DFT results

* omega-phase titanium: WC density of states within about 0.2 eV of the Fermi level 0.971 states/eV per atom, mean Fermi velocity 2.298 10⁵ m/s
* MgAuF3 (Pm-3m): WC (remark: without LO-TO splitting) highest zone-center phonon frequency 547 cm⁻¹
* Cs2ClBr (P4/mmm): r²SCAN volume 38.0 Å³ per atom
* C40 chromium disilicide, +2.4% axial strain in the [0001] direction: GGA-PBE volume 12.0 Å³ per atom [lab value: unstrained CrSi2 (P6422): volume = 12.02 Å³/atom (diffraction)]
* MgZnSe2 (P3m1), +2.25% axial strain in the [11-20] direction: GGA-PBE mean transverse strain -0.723 %
* SnSiC2 (R3m): SevenNet-0 (machine-learned potential) elastic constant C44 80.05 GPa
* CaAl2HfO6 (Imm2): GGA-PBEsol hole mass (harmonic mean over directions) 1.148 m_e
* pyrochlore bismuth stannate (Fd-3m): PET-OMat-S (machine-learned potential) volume 14.1 Å³ per atom
* In3PAsSb (Cm): GGA-PBE volume 30.7 Å³ per atom
* zinc-blende gallium antimonide (F-43m), -1.5% axial strain in the [111] direction: LDA (remark: doubtful: the gap is so narrow that the bands may be crossed or inverted) theoretical smallest direct gap 0.144 eV [lab value: unstrained GaSb (cubic, F-43m): band gap = 0.7 eV (300 K)]
* TiGeO4 (P63mc): LDA (remark: doubtful: it includes the strain energy of another functional's geometry) formation energy -2.47 eV per atom
* CrMnB8 (C2/m), ε_biax = +1.5% in the (001) plane, all other strains zero: MACE-MPA-0 (machine-learned potential) energy relative to the unstrained cell 7.240 meV/atom, mean in-plane stress, positive in tension 10.09 GPa
* Ru4IrCu3Al6 (Amm2): r²SCAN theoretical band gap 0.00 eV
* In5GaP6 (P3m1): PET-OMat-S (machine-learned potential) (remark: without LO-TO splitting) highest zone-center phonon frequency 341 cm⁻¹
* cubic indium arsenide (F-43m), ε_biax = -3% in the (001) plane, all other strains zero: HSE theoretical smallest direct gap 0.751 eV [lab value: unstrained InAs (cubic, F-43m): band gap = 0.36 eV (300 K)]
* MgCd3Zn2Te6 (P3m1), -2% equibiaxial strain in (0001): GGA-PBEsol volume 31.2 Å³ per atom
* MoZrS4, isolated sheet, keeping the HfZrS4 lattice: GGA-PBE density of states within about 0.2 eV of the Fermi level 0.445 states/eV per atom, spin polarisation near the Fermi level 89.30 %, largest spin moment on one atom 1.923 μB
* zinc-blende CdTe (F-43m), +1.2% uniaxial strain along [111]: PET-OMAD-S (machine-learned potential) volume 34.4 Å³ per atom [lab value: unstrained CdTe (F-43m): volume = 34.01 Å³/atom (diffraction)]
* Fe2IrPt3Ni2 (Pmmm): PET-OMat-S (machine-learned potential) shear modulus (Hill average) 97.94 GPa, Young's modulus (Hill average) 238.2 GPa, Poisson's ratio (Hill average) 0.216, longitudinal speed of sound in a polycrystal 4.186 km/s, transverse speed of sound in a polycrystal 2.519 km/s, elastic Debye temperature 348.0 K
* WMo3S8 (Cm), -1% axial strain in the [010] direction: GFN1-xTB (tight binding) (remark: doubtful: it relaxed to a cell whose proportions differ from the given one's by over 8%) volume 17.3 Å³ per atom
* ZrCrN2 (P-6m2): GGA-PBE (remark: without LO-TO splitting) highest zone-center phonon frequency 607 cm⁻¹
* Cd3HgTe4 (Cm): HSE06@PBE theoretical smallest direct gap 1.018 eV [lab value: Cd0.75Hg0.25Te (alloy, F-43m): optical gap = 1.03 eV (film, electrodeposited, annealed at 300 C, optical absorption)]
* Ba2TiSnO6 (P4/mmm), -1% equibiaxial strain in (001): AM05 energy relative to the unstrained cell 3.042 meV/atom, mean in-plane stress, positive in tension -3.378 GPa
* SnSi3O8 (Pmm2), -2% axial strain in the [001] direction: GGA-PBE hole mass (harmonic mean over directions) 1.502 m_e, energy relative to the unstrained cell 5.681 meV/atom, uniaxial stress, positive in tension -10.06 GPa
* HfGeSi (F222): GGA-PBEsol volume 16.5 Å³ per atom
* PbSiS2F2 (Pmn21): rev-vdW-DF2 lattice constant a 4.693 Å, lattice constant b 9.284 Å, lattice constant c 5.666 Å, density 4.539 g/cm³, mean distance to the nearest neighbour 2.035 Å
* zinc-blende SiGe (F-43m): GW (G0W0 from PBE) theoretical band gap 1.01 eV [lab value: Si0.5Ge0.5 (alloy, amorphous): optical gap = 1.43 eV (film, hydrogenated a-Si,Ge:H, about 50 at.% Ge, magnetron sputtered, Tauc plot)]
* delta-WN (P-6m2), +1.8% shear strain between [11-20] and [0001]: TPSS theoretical band gap 0.00 eV
* In2PSb (R3m), sheared by +1.5% between the [1-100] and [11-20] axes: GGA-PBEsol energy relative to the unstrained cell 0.389 meV/atom, shear stress 0.335 GPa
* Ca2TiSnO6 (P4/mmm), keeping the Pb2TiSnO6 lattice: HSE theoretical band gap 3.20 eV
* FePI (Pmn21): MACE-MPA-0 (machine-learned potential) (remark: doubtful: it relaxed to a cell whose proportions differ from the given one's by over 8%) formation energy 0.07 eV per atom
* ZrTi5N6 (C2/m), +1% biaxial strain in the (001) plane: SevenNet-l3i5 (machine-learned potential) volume 10.2 Å³ per atom